Calculated properties

With r2SCAN+D3(BJ)-ATM, we obtain for Ca6S5Se (C2/m, monoclinic) a V/N of 23.2 Å³/atom.

Calculations on BaFeAsO6 (P312, trigonal) (using the BaRuAsO6 cell parameters) with MACE-MPA-0 (machine-learned potential) yield a minimum optical phonon frequency ω_min at the Γ point (imaginary modes negative) of 80.39 cm⁻¹.

With r2SCAN, we obtain for ordered Mg0.5Cd0.5Te (Cm, monoclinic) a density of 4.715 g/cm3, a nearest-neighbor distance averaged over all atoms of 2.807 angstrom, an a-axis length of 15.28 angstrom, a lattice parameter b of 4.612 angstrom, a c-axis length of 7.960 angstrom and an interaxial angle β in the conventional cell of 100.1 degrees.

Calculations on rock-salt gallium(II) telluride (+0.75% (001) biaxial strain) with PBEsol yield a V/N of 24.5 Å³/atom. As measured, unstrained GaTe (C2/m) has a volume of 29.94 Å³/atom (diffraction).

With PBEsol, we obtain for MgGaPO (Pca21, orthorhombic) (remark: without LO-TO splitting) a highest-frequency Γ mode without LO–TO splitting of 456 cm⁻¹.

With PET-OMAD-S (machine-learned potential), we obtain for Y3Rh2In (P4/mmm, tetragonal) a G_H of 30.93 GPa, a Hill-averaged Young's modulus of 82.60 GPa, a C11 of 120.9 GPa, a C12 of 58.95 GPa, a C13 of 71.00 GPa and a C33 of 107.6 GPa.

Calculations on beta-Si3N4 (P63/m) (+1.12% shear strain between [0001] and [1-100]) with PBEsol yield a strain-induced change in total energy of 0.396 meV/atom and a shearing stress of 1.082 GPa.

Calculations on Au4Al3 (I4/mmm, tetragonal) with PBEsol yield an electronic density of states near the Fermi level (within about 0.2 eV) of 0.153 states/eV per atom, a G_H of 38.82 GPa, a Hill-averaged Young's modulus of 106.3 GPa, a C11 of 150.9 GPa, a C12 of 122.8 GPa and a C13 of 110.0 GPa.